Simulation summary

| Crystal | Space group | System | Method | Remark | Result | lab value |
|---|---|---|---|---|---|---|
| Na3OCl | Pm-3m, No. 221 | - | DFT-LDA | - | wavenumber of the lowest-lying optical phonon at the Brillouin zone centre (negative if imaginary) 81.59 1/cm; one-third of the trace of the high-frequency dielectric tensor 2.972; mean long-wavelength refractive index 1.724; refractive index difference n_e − n_o 0.000 | - |
| B2 CoGa | Pm-3m | -3.6% uniaxial strain along [110] | PET-OMAD-S (machine-learned potential) | - | wavenumber of the lowest-lying optical phonon at the Brillouin zone centre (negative if imaginary) 223.2 1/cm | - |
| InAgNi | P3m1, No. 156 | - | SevenNet-0 (machine-learned potential) | - | wavenumber of the lowest-lying optical phonon at the Brillouin zone centre (negative if imaginary) 52.84 1/cm | - |
| Sn2Ag3Au3 | Pmm2, No. 25 | - | MACE-MPA-0 (machine-learned potential) | - | wavenumber of the lowest-lying optical phonon at the Brillouin zone centre (negative if imaginary) 34.45 1/cm | - |
| ferruccite (NaBF4) | Cmcm | +2.4% shear strain between [010] and [001] | DFT (PBEsol) | - | wavenumber of the lowest-lying optical phonon at the Brillouin zone centre (negative if imaginary) 41.44 1/cm; one-third of the trace of the high-frequency dielectric tensor 1.781; mean long-wavelength refractive index 1.335 | unstrained NaBF4 (Cmcm): refractive index = 1.3068 (at 589 nm, greatest principal value, optical mineralogy) |
| AlInSc3N5 | Cm, No. 8 | - | SevenNet-l3i5+D3(BJ) (machine-learned potential) | - | wavenumber of the lowest-lying optical phonon at the Brillouin zone centre (negative if imaginary) 131.1 1/cm | - |
| Hf2N2S | P63/mmc | - | DFT (PBEsol) | - | wavenumber of the lowest-lying optical phonon at the Brillouin zone centre (negative if imaginary) 52.93 1/cm; one-third of the trace of the high-frequency dielectric tensor 8.963; mean long-wavelength refractive index 2.994 | - |
| PtS2 | - | atomically thin sheet | WC | - | wavenumber of the lowest-lying optical phonon at the Brillouin zone centre (negative if imaginary) 293.2 1/cm | - |
| C | - | atomically thin sheet | DFT-LDA | - | wavenumber of the lowest-lying optical phonon at the Brillouin zone centre (negative if imaginary) 835.1 1/cm | - |
| Pt2GeSi | P4/mmm, No. 123 | - | MACE-MPA-0 (machine-learned potential) | - | wavenumber of the lowest-lying optical phonon at the Brillouin zone centre (negative if imaginary) -56.60 1/cm | - |
| Ru3Ni | P-6m2 | - | PET-OMat-S (machine-learned potential) | - | wavenumber of the lowest-lying optical phonon at the Brillouin zone centre (negative if imaginary) 130.0 1/cm | - |
| MnFeCo2 | I-4m2 | - | PET-OMat-S (machine-learned potential) | not the ground state | wavenumber of the lowest-lying optical phonon at the Brillouin zone centre (negative if imaginary) 196.2 1/cm | - |
| SnGeSi6 | R3m, No. 160 | at 3 GPa | r2SCAN meta-GGA | - | wavenumber of the lowest-lying optical phonon at the Brillouin zone centre (negative if imaginary) 89.57 1/cm | - |
| GaBNAs | P3m1, No. 156 | - | PBE+D4 | - | wavenumber of the lowest-lying optical phonon at the Brillouin zone centre (negative if imaginary) 141.3 1/cm | - |
| cubic BaF2 | Fm-3m, No. 225 | (110) plane strained biaxially by -3%, remaining dimensions unchanged | MACE-MPA-0 (machine-learned potential) | - | wavenumber of the lowest-lying optical phonon at the Brillouin zone centre (negative if imaginary) 184.2 1/cm | - |
| PdK2C2 | P-3m1, No. 164 | - | DFT (PBEsol) | - | wavenumber of the lowest-lying optical phonon at the Brillouin zone centre (negative if imaginary) 54.56 1/cm; one-third of the trace of the high-frequency dielectric tensor 5.605; mean long-wavelength refractive index 2.368 | - |
| rhombohedral NbKO3 | R3m, No. 160 | at 6 GPa | DFT-LDA | - | wavenumber of the lowest-lying optical phonon at the Brillouin zone centre (negative if imaginary) 123.8 1/cm; one-third of the trace of the high-frequency dielectric tensor 5.933; mean long-wavelength refractive index 2.436; refractive index difference n_e − n_o -0.041 | NbKO3 (Amm2) at ambient pressure: electronic permittivity = 4.69, refractive index = 2.33 (at 633 nm), size of the birefringence = 0.1478 (single crystal) |
| ZnTe | - | -3% biaxial strain parallel to (110) | DFT (PBE) | - | wavenumber of the lowest-lying optical phonon at the Brillouin zone centre (negative if imaginary) 174.6 1/cm | - |
| Nb2BaO6 | P4/mmm, No. 123 | - | MACE-MPA-0 (machine-learned potential) | - | wavenumber of the lowest-lying optical phonon at the Brillouin zone centre (negative if imaginary) -186.1 1/cm | - |
| loellingite FeAs2 | - | - | vdW-DF | - | wavenumber of the lowest-lying optical phonon at the Brillouin zone centre (negative if imaginary) 124.5 1/cm | - |
| GeSi3O8 | C2 | at 8 GPa | SevenNet-l3i5 (machine-learned potential) | - | wavenumber of the lowest-lying optical phonon at the Brillouin zone centre (negative if imaginary) 83.58 1/cm | - |
| ZrPbAg2S4 | C2/m, No. 12 | - | PET-OMat-S (machine-learned potential) | - | wavenumber of the lowest-lying optical phonon at the Brillouin zone centre (negative if imaginary) 34.59 1/cm | - |
| Hf2PbSiO8 | I-4m2 | - | DFT (PBE) | - | wavenumber of the lowest-lying optical phonon at the Brillouin zone centre (negative if imaginary) -86.69 1/cm; one-third of the trace of the high-frequency dielectric tensor 4.913; mean long-wavelength refractive index 2.216 | - |
| Al4P3As | Amm2, No. 38 | - | GFN1-xTB (tight binding) | - | wavenumber of the lowest-lying optical phonon at the Brillouin zone centre (negative if imaginary) 68.91 1/cm | - |
| SiGe9 | Imm2, No. 44 | - | GFN1-xTB (tight binding) | - | wavenumber of the lowest-lying optical phonon at the Brillouin zone centre (negative if imaginary) 55.53 1/cm | - |
| In2GaSb3 | P3m1 | - | PET-OMat-S (machine-learned potential) | - | wavenumber of the lowest-lying optical phonon at the Brillouin zone centre (negative if imaginary) 25.07 1/cm | - |
| Al2Sc2YN5 | R3m, No. 160 | - | MACE-MPA-0 (machine-learned potential) | - | wavenumber of the lowest-lying optical phonon at the Brillouin zone centre (negative if imaginary) 103.3 1/cm | - |
| Zr2BiNaO6 | Fm-3m, No. 225 | - | MACE-MPA-0 (machine-learned potential) | - | wavenumber of the lowest-lying optical phonon at the Brillouin zone centre (negative if imaginary) -274.3 1/cm | - |
| AlGaNAs | P3m1, No. 156 | constrained to the GaAlNP lattice | DFT-LDA | doubtful: differences from other cells or methods may come from unequal k-meshes, smearings or other settings | wavenumber of the lowest-lying optical phonon at the Brillouin zone centre (negative if imaginary) 72.84 1/cm | - |
| Ga5AlAs5Bi | P3m1, No. 156 | - | MACE-MPA-0 (machine-learned potential) | - | wavenumber of the lowest-lying optical phonon at the Brillouin zone centre (negative if imaginary) 27.42 1/cm | - |
| Mg3CdSe2Te2 | Pm, No. 6 | - | PET-OMAD-S (machine-learned potential) | - | wavenumber of the lowest-lying optical phonon at the Brillouin zone centre (negative if imaginary) 28.91 1/cm | - |
| ZrHf3O8 | P1, No. 1 | - | MACE-MPA-0 (machine-learned potential) | - | wavenumber of the lowest-lying optical phonon at the Brillouin zone centre (negative if imaginary) 109.8 1/cm | - |